DFT results

Crystal, Symmetry, System, Theory, Result, measured
Li2HPS4, "P1, #1", under uniaxial strain of -1% in the [100] direction, r2SCAN, theoretical direct band gap 2.995 eV, -
CdZn6Se7, R3m, +0.75% biaxial strain in the (0001) plane, HSE06, theoretical direct band gap 1.913 eV; hole eff. mass (directional harmonic avg.) 0.447 m0; strain energy per atom 0.977 meV per atom; ⟨σ∥⟩ (tension positive) 0.866 GPa, -
MgAlInGeO6, "R3, #146", constrained to the MgAlInSnO6 lattice, LDA, theoretical direct band gap 2.654 eV, -
lithium arsenate, "P-43n, #218", (001) in-plane biaxial strain of -3%, HSE06, theoretical direct band gap 6.114 eV; median ħω of optical transitions 12.69 eV; strain energy per atom 9.879 meV per atom; ⟨σ∥⟩ (tension positive) -5.098 GPa, -
Ga4PAsSb2, Amm2, at 1 GPa, HSE06, theoretical direct band gap 0.779 eV; median ħω of optical transitions 4.464 eV, -
C4H10N2S4, "P21/c, #14", -, HSE06+D3(BJ), theoretical direct band gap 1.635 eV; hole eff. mass (directional harmonic avg.) 1.296 m0, -
GaAlPAs, "Pmm2, #25", at p = 6 GPa, TASK, theoretical direct band gap 2.317 eV, -
chalcopyrite cadmium tin phosphide, "I-42d, #122", (100) in-plane biaxial strain of -2%, HSE06, theoretical direct band gap 1.254 eV; hole eff. mass (directional harmonic avg.) 0.189 m0; strain energy per atom 6.243 meV per atom; ⟨σ∥⟩ (tension positive) -1.904 GPa, unstrained CdSnP2 (I-42d): band gap 1.17 eV
B4BiAsSb2, Amm2, -, PBEsol, theoretical direct band gap 0.453 eV, -
Ba2ScAgO4, "P4/mmm, #123", -, HSE06, theoretical direct band gap 3.361 eV; arithmetic mean of the Voigt and Reuss shear moduli 35.97 GPa; Young's modulus (Voigt–Reuss–Hill average) 95.10 GPa; C11 169.9 GPa; C12 48.91 GPa; C13 44.88 GPa, -
GeBr4, I-42m, at 6 GPa, HSE06+D3, theoretical direct band gap 3.754 eV, -
selenium disulfide, "P-3m1, #164", -, SCAN, theoretical direct band gap 1.150 eV, -
double perovskite tricalcium tungstate, -, under uniaxial strain of -1.2% in the [100] direction, PBEsol, theoretical direct band gap 3.412 eV, -
Hf3TiO8, "Pmmm, #47", -, HSE06, theoretical direct band gap 3.167 eV, -
CH3F2NOS, "P-1, #2", (100) in-plane biaxial strain of -1%, HSE06+D3, theoretical direct band gap 7.058 eV; strain energy per atom 0.214 meV per atom; ⟨σ∥⟩ (tension positive) -0.092 GPa, -
C3H6CrN2O6, "P21/m, #11", (001) in-plane biaxial strain of -2.25%, r2SCAN, theoretical direct band gap 1.581 eV, -
chalcopyrite zinc germanium arsenide, -, -, AM05, theoretical direct band gap 0.187 eV, "band gap 1.15 eV (chalcopyrite, at Γ)"
BeCN2, "I-42d, #122", -, r2SCAN, theoretical direct band gap 4.918 eV, -
C2N4O4S3, "C2/c, #15", -, TM, theoretical direct band gap 1.971 eV, -
MgCu2SiS4, Pmn21, -0.5% biaxial strain in the (001) plane, r2SCAN0, theoretical direct band gap 4.109 eV, "unstrained MgCu2SiS4 (Pmn21): band gap 3.2 eV (powder, UV/Vis/NIR diffuse reflectance)"
GaAl3P4, Pmm2, +0.75% biaxial strain in the (100) plane, GW (G₀W₀@r2SCAN), theoretical direct band gap 2.447 eV, -
Bi3AsS2Te4, R3m, -, r2SCAN+D3(BJ), theoretical direct band gap 0.478 eV, -
C14H12N2S4, P-1, at 4 GPa, HSE06+D3(BJ), theoretical direct band gap 1.685 eV, -
BaSrTl4S4, "P2/m, #10", -, rVV10, theoretical direct band gap 1.454 eV, -
Na4BaAs2, R-3m, +2% biaxial strain in the (10-10) plane, HSE12, theoretical direct band gap 1.280 eV, -
C2H8FN4O4P, "Cc, #9", -, r2SCAN+rVV10, theoretical direct band gap 5.557 eV, -
CsCdCoH6, "P312, #149", at p = 3 GPa, HSE06, theoretical direct band gap 4.185 eV; hole eff. mass (directional harmonic avg.) 0.699 m0, -
C2H7ClN4O5, "P21/c, #14", at p = 4 GPa, HSE06+D3(BJ), theoretical direct band gap 6.576 eV, -
cesium uranate, "I4/mmm, #139", (001) in-plane biaxial strain of +2.25%, PBEsol, theoretical direct band gap 1.785 eV, -
Pb2Mg4SSe5, "P3m1, #156", -, B3PW91, theoretical direct band gap 2.420 eV, -
CAsF5N2OTe2, "P21/c, #14", -, r2SCAN+rVV10, theoretical direct band gap 1.560 eV, -
MgZnSe2, "R3m, #160", (10-10) in-plane biaxial strain of +2.4%, HSE06, theoretical direct band gap 2.437 eV; hole eff. mass (directional harmonic avg.) 0.414 m0; strain energy per atom 8.067 meV per atom; ⟨σ∥⟩ (tension positive) 2.146 GPa, -